{"formula": "Na₂AcYTe₂S₂", "sg": "P2/m", "xc": "HSE06 hybrid DFT", "remark": "doubtful: it includes the strain energy of another functional's geometry", "ΔH_f [eV atom⁻¹]": -1.71}
{"formula": "MgGeN₂", "sg": "R-3m", "xc": "GGA-PBEsol", "remark": "without LO-TO splitting", "highest-frequency Γ mode without LO–TO splitting [cm⁻¹]": 947}
{"formula": "In2Al3N4Sb", "sg": "Cm", "xc": "r2SCAN meta-GGA", "avg. NN distance at the N site (4 neighbors) [Å]": 2.047}
{"formula": "Rb₂NaInCl₄", "sg": "P2/m", "xc": "HSE06 hybrid DFT", "computed bandgap [eV]": 3.83}
{"formula": "TiAuIn2", "sg": "P4/mmm", "xc": "PET-OMat-S (machine-learned potential)", "remark": "without LO-TO splitting", "highest-frequency Γ mode without LO–TO splitting [cm⁻¹]": 211}
{"formula": "TiMo3S2Se6", "sg": "P3m1", "case": "-3% biaxial strain in the (0001) plane", "xc": "r²SCAN+D3(BJ)", "computed bandgap [eV]": 0.00}
{"formula": "SrCaY₂Au₄Zn₄", "sg": "C2/m", "case": "+2.4% isotropic strain within the (001) plane", "xc": "MACE-MPA-0 (machine-learned potential)", "average volume per atom [Å³/atom]": 23.6}
{"formula": "Ni₃Ga₂Al", "sg": "P-3m1", "xc": "DFT-LDA", "average volume per atom [Å³/atom]": 11.5}
{"formula": "CaPb₂WO₆", "sg": "C2/m", "xc": "r²SCAN+rVV10", "computed bandgap [eV]": 2.13}
{"formula": "Ga₂AsP", "sg": "P-4m2", "case": "SL with (m, n) = (4, 4)", "xc": "HSE06 hybrid DFT", "computed bandgap [eV]": 1.95, "experimental value": "Ga2AsP (alloy, F-43m): band gap 2.0 eV (300 K)"}
{"formula": "AgB", "sg": "P-3m1", "xc": "GGA-PBEsol", "basal-plane ρλ [10⁻¹⁶ Ω m²]": 6.749, "bulk resistivity × MFP, c direction [10⁻¹⁶ Ω m²]": 11.28}
{"formula": "Na₂LiNbS₄", "sg": "P-42m", "xc": "GGA-PBEsol", "remark": "without LO-TO splitting", "highest-frequency Γ mode without LO–TO splitting [cm⁻¹]": 467}
{"formula": "Na₄Br₃F", "sg": "Pm-3m", "xc": "PET-MAD-S 1.6 (machine-learned potential)", "arithmetic mean of the Voigt and Reuss shear moduli [GPa]": 14.30, "modulus of elasticity (Hill average) [GPa]": 35.96, "largest normal-mode wavenumber at the simulation cell's Brillouin-zone center [cm⁻¹]": 202.3, "Poisson's ratio (Voigt–Reuss–Hill average)": 0.257, "polycrystalline longitudinal sound velocity [km/s]": 3.769, "transverse wave speed c_T in a polycrystalline solid [km/s]": 2.155}
{"formula": "Sc₂AsS", "sg": "P6₃/mmc", "xc": "GGA-PBEsol", "average volume per atom [Å³/atom]": 18.7}
{"formula": "TaNbW2C2", "sg": "Pm", "xc": "HSE06 hybrid DFT", "average volume per atom [Å³/atom]": 13.0}
{"formula": "cubic KTaO₃", "case": "starting from the P4mm structure", "xc": "GGA-PBEsol", "remark": "doubtful", "lowest Γ-point phonon frequency excluding acoustic modes (imaginary reported as negative) [cm⁻¹]": 80.84}